Calculated properties

## CuAuF5 (P-1)
DFT (PBE) results
mean atomic volume: 15 Å³ per atom
experimental value: volume 13.74 Å³/atom (diffraction)

## zeta-Ta4C3
DFT (PBE) results
volumetric mass density: 14.54 g/cm^3
energy relative to competing phases: 5 meV atom⁻¹
E_coh: 8.65 eV atom⁻¹
electronic DOS g(E_F): 0.21 per eV per atom

## Hg2PtI6 (P-1)
HSE06 hybrid DFT results
computed band gap: 2.0 eV

## CaThO3 (Pnma)
r2SCAN meta-GGA results
volumetric mass density: 6.74 g/cm^3
energy relative to competing phases: 171 meV atom⁻¹
E_coh: 6.94 eV atom⁻¹
experimental value: CaThO3 (perovskite type): density 6.368 g/cm³ (X-ray cell volume)

## KW3Se3 (P63/m)
r2SCAN+rVV10 results
mean atomic volume: 23 Å³ per atom

## LiBC2 (Cmmm)
r2SCAN meta-GGA results
formation energy from the elements: -0.2 eV atom⁻¹

## gamma-MoC (P-6m2), compare: mixture
RPBE results
volume calculated with the RPBE functional: 10.52 Å³ per atom
E_form (GGA-RPBE): -0.082 eV atom⁻¹
experimental value: formation enthalpy -8.4 kJ/mol (simple hexagonal, 298 K)

## LiScIrSb (F-43m)
DFT (PBE) results
net magnetization: 0.0 μ_B/atom

## BaNiAs2 (Pmma)
r2SCAN meta-GGA results
computed band gap: 0.0 eV

## La2InCrO6 (P21/c)
DFT (PBE) results
formation energy from the elements: -2.6 eV atom⁻¹

## InHf2NbO8 (P1), compare: mixture
PBE against the same mixture results
ΔE_PBE vs. competing-phase mixture: 37 meV atom⁻¹

## ordered Cs0.8K0.2Br (R-3m)
the RPA on the volume (on PBEsol's orbitals) results
equilibrium volume V_0 within the random phase approximation (RPA): 37.52 Å³ per atom

## Ba2AgO2Cl (P63/mmc)
r2SCAN+rVV10 results
formation energy from the elements: -2.3 eV atom⁻¹

## ordered Cs0.5Li0.5Cl (P4/nmm)
DFT (PBE) results
volumetric mass density: 2.96 g/cm^3
energy relative to competing phases: 14 meV atom⁻¹
E_coh: 3.23 eV atom⁻¹

## NaTl2 (P6/mmm)
r2SCAN meta-GGA results
computed band gap: 0.0 eV

## Na3P7 (R3c)
r2SCAN+rVV10 results
net magnetization: 0.0 μ_B/atom

## Ag3MnO4 (P-43n)
DFT (PBE) results
volumetric mass density: 6.32 g/cm^3
energy relative to competing phases: 89 meV atom⁻¹
E_coh: 3.65 eV atom⁻¹

## InSnSe2 (R3m)
vdW-DF-cx results
net magnetization: 0.0 μ_B/atom

## ordered K0.5Na0.5HgCl3 (Pmn21)
r2SCAN+rVV10 results
mean atomic volume: 26 Å³ per atom

## ZrVB4 (Cmmm)
r2SCAN meta-GGA results
volumetric mass density: 5.54 g/cm^3
energy relative to competing phases: 85 meV atom⁻¹
E_coh: 6.69 eV atom⁻¹
electronic DOS g(E_F): 0.24 per eV per atom

## NpRu2Si2 (I4/mmm)
DFT (PBE) results
formation energy from the elements: -0.6 eV atom⁻¹

## W2Fe3Si (P63/mmc)
r2SCAN meta-GGA results
G: 135 GPa
Young's modulus: 341 GPa

## BaSrAuAs (F-43m)
DFT (PBE) results
computed band gap: 0.5 eV

## RbLiF2 (P4/nmm)
r2SCAN meta-GGA results
net magnetization: 0.0 μ_B/atom

## LiMnO2 (Cm), element: Mn
PBEsol+U+V results
average U value from linear response theory: 6.46 eV
mean extended Hubbard parameter V for metal–ligand pairs (linear response): 1.04 eV
d character of the VBM (PBEsol+U+V): 24 %

## KIF6 (R-3)
r2SCAN meta-GGA results
computed lowest direct bandgap: 4.31 eV

## L12 TaCo3 (Pm-3m), no spin
r2SCAN meta-GGA results
K_0: 272 GPa

## TbMnWO6 (P21/c)
r2SCAN+U results
mean atomic volume: 12 Å³ per atom

## Ag3W3O10 (P2/m)
DFT (PBEsol) results
mean atomic volume: 13 Å³ per atom

## WF3 (Im-3)
r2SCAN+U+rVV10 results
net magnetization: 0.0 μ_B/atom

## Cs2WO4 (Fd-3m)
r2SCAN meta-GGA results
volumetric mass density: 5.38 g/cm^3
energy relative to competing phases: 81 meV atom⁻¹
E_coh: 5.25 eV atom⁻¹

## CaThF5 (P212121)
r2SCAN meta-GGA results
volumetric mass density: 5.74 g/cm^3
energy relative to competing phases: 200 meV atom⁻¹
E_coh: 5.77 eV atom⁻¹